Simulation summary

Compound, Symmetry, System, Functional, Remark, Result, experiment
monoclinic Sr2VCl6, "C2/m, No. 12", -, r²SCAN+U+rVV10, -, "four-phonon scattering fraction for heat-carrying modes at 300 K from the Boltzmann transport equation with r2SCAN+U 9.0 %; Λ50 (r2SCAN+U phonon BTE, 300 K) 26.0 nm", -
monoclinic Fe2TiO5, "C2/c, No. 15", -, "r²SCAN with the gap of HSE06, with independent particles", -, optical constant k of the film at 193 nm 1.38; real part of the film's complex refractive index at 193 nm 2.00; film thickness required to reach an optical density of 3 at 193 nm 77 nm, -
cubic LiCu4FeO8, "F-43m, No. 216", -, r²SCAN+U, -, formation energy per atom -0.96 eV/atom, -
tetragonal Cu2MgSnTe4, "I-42m, No. 121", -, r²SCAN+rVV10, -, crystal density 5.49 g/cm3; energy relative to competing phases 28 meV atom⁻¹; E_coh 3.30 eV/atom, -
PbTiO4, I41md, -, DFT-r2SCAN, -, crystal density 7.27 g/cm3; energy relative to competing phases 75 meV atom⁻¹; E_coh 5.21 eV/atom, -
trigonal CaMg2P2, "P-3m1, No. 164", -, G0W0 from r²SCAN, -, hole complexity factor (G0W0) 1.5; hole mass mh at the G_0W_0 level (min. over directions) 0.24 m_e; G₀W₀ quasiparticle hole mass in the direction of largest mass 1.27 m_e; assured Fermi surface complexity factor for holes from G0W0 1.5; assured hole DOS mass mdh from single-shot GW 0.68 m_e, -
(2 1 0)-oriented cubic V3Re surface, "Fm-3m, No. 225", -, DFT-r2SCAN, -, work function Φ 3.99 eV, -
monoclinic ordered MgPbAs0.5P1.5, "C2, No. 5", -, "r²SCAN+rVV10, harmonic", -, "lowest Γ-point optical phonon frequency (r2SCAN, negative if imaginary) 55 cm-1; highest Γ-point phonon frequency without LO-TO splitting (r2SCAN) 360 cm-1; lowest r2SCAN phonon frequency at zone-boundary points q = G/2 (negative if imaginary) 37 cm-1; highest frequency in the r²SCAN phonon dispersion 377 cm-1; average phonon frequency (r2SCAN) 199 cm-1; upper-to-lower edge frequency ratio of the lowest phonon band gap (r2SCAN, 1 if no gap) 1.02", -
cubic CuNi4S8, "F-43m, No. 216", -, "r²SCAN, harmonic", -, "highest frequency in the r²SCAN phonon dispersion 405 cm-1; lowest r2SCAN phonon frequency at zone-boundary points q = G/2 (negative if imaginary) 67 cm-1; upper-to-lower edge frequency ratio of the lowest phonon band gap (r2SCAN, 1 if no gap) 1.05; volumetric heat capacity at 298 K in the harmonic approximation (r2SCAN) 2.216 MJ/(m³·K)", -
cubic NiRhBe2, "Fm-3m, No. 225", -, DFT-r2SCAN, -, "300 K resistivity of 8-nm-wide square nanowires from r2SCAN, corrected for spin-orbit interaction where applicable 15.8 micro-ohm cm; Drude relaxation time at 300 K 29.1 fs; r2SCAN Ziman electron-phonon resistivity at 77 K, SOC-corrected where applicable 0.38 micro-ohm cm; unscreened plasma frequency ωp from the r²SCAN functional 6.65 eV; temperature coefficient of the phonon-limited resistivity at 300 K (r2SCAN, with any spin-orbit correction) 0.424 % per K; r2SCAN electrical resistivity anisotropy ratio (max/min, including any SOC correction) 1.00", -
(0001)-oriented rhombohedral VCo2Ni surface, "R-3m, No. 166", -, DFT-r2SCAN, -, specific surface energy 2.37 J m-2, -
orthorhombic K2Te3, "Cmc2_1, No. 36", -, DFT-r2SCAN, -, electronic part of the relative permittivity at the r²SCAN level 10.63, -
tetragonal NaSr2LaTi4O12, "P-42m, No. 111", -, DFT-HSE06, -, theoretical energy gap 3.42 eV, -
orthorhombic MgPd2Si, "Cmcm, No. 63", -, r²SCAN+rVV10, -, crystal density 7.29 g/cm3; energy relative to competing phases -3 meV atom⁻¹; E_coh 4.56 eV/atom; N(EF) 0.27 per eV per atom, -
takedaite (Ca3(BO3)2), -, -, r²SCANh, without LO-TO splitting, ω_max(Γ) 1293 cm-1, -
rhombohedral SrZr(BO3)2, "R-3, No. 148", -, r²SCAN+rVV10, -, net magnetic moment μ 0.00 Bohr magnetons per atom, -
zinc-blende Ge0.5Si0.5, "F-43m, No. 216", -, "HSE06, with r²SCAN's spin-orbit correction", -, theoretical absorber energy bandgap (Eg) in the photodiode 1.04 eV, -
monoclinic Na3TiF6, "P2_1/c, No. 14", -, r²SCAN+U, without LO-TO splitting, ω_max(Γ) 535 cm-1, -
BaBi2O4, C2/m, -, r²SCAN+rVV10, -, crystal density 7.80 g/cm3; energy relative to competing phases -11 meV atom⁻¹; E_coh 4.55 eV/atom, -
(2 1 1)-oriented cubic Sr2Ta2O7 surface, "Fd-3m, No. 227", -, DFT-r2SCAN, -, specific surface energy 1.18 J m-2, -
orthorhombic YAlN2, "Pna2_1, No. 33", -, AMSET (on r²SCAN's bands), -, μn (photodiode) 49.8 cm² V⁻¹ s⁻¹; hole mobility in the photodiode 28.6 cm² V⁻¹ s⁻¹, -
Dy2Pt2O7 pyrochlore, -, -, PBE0, 4f levels left out, theoretical energy gap 3.92 eV, -
InGeSe, R-3m, -, "HSE06 with spin-orbit coupling where it matters, over all directions", -, effective mass of electrons 0.09 m_e, -
monoclinic Li4PbMnO6, "C2, No. 5", -, r²SCAN+U, -, theoretical minimum direct band gap 2.97 eV, -
(1 0 0)-oriented orthorhombic HfZr2N4 surface, "Pnma, No. 62", -, r²SCAN+rVV10, -, specific surface energy 1.99 J m-2, -
Sr2Cu3O5, Cmmm, start: r²SCAN, spin-polarised G0W0 from r²SCAN, -, r²SCAN-based G₀W₀ offset of the lowest unoccupied d level above the conduction band edge 0.00 eV, -
orthorhombic Nd2MgO4, "Pnma, No. 62", -, DFT-r2SCAN, -, bulk modulus K 84 GPa, -
monoclinic ScTa(PO4)2(SO4), "Cc, No. 9", (1 1 -1) surface, DFT-r2SCAN, may be polar, specific surface energy 0.89 J m-2, -
rhombohedral NaGe3SbTe5, "R3m, No. 160", -, DFT-HSE06, -, theoretical minimum direct band gap 1.22 eV, -
cubic Fe7InN2, "Fm-3m, No. 225", -, DFT-r2SCAN, -, crystal density 7.78 g/cm3; energy relative to competing phases 80 meV atom⁻¹; E_coh 4.46 eV/atom; N(EF) 0.68 per eV per atom, -
tetragonal K2Zn6O7, "P4_2/mnm, No. 136", -, r²SCANh, -, cell volume per atom 12.9 Å³ per atom, K2Zn6O7 (P42nm): volume = 13.20 Å³/atom (diffraction)
orthorhombic V3Mn4Al, "Pmmm, No. 47", -, r²SCAN+rVV10, -, largest site-resolved magnetic moment 2.92 μ_B; net magnetization 0.44 T; absolute DOS spin polarization at EF 62 %, -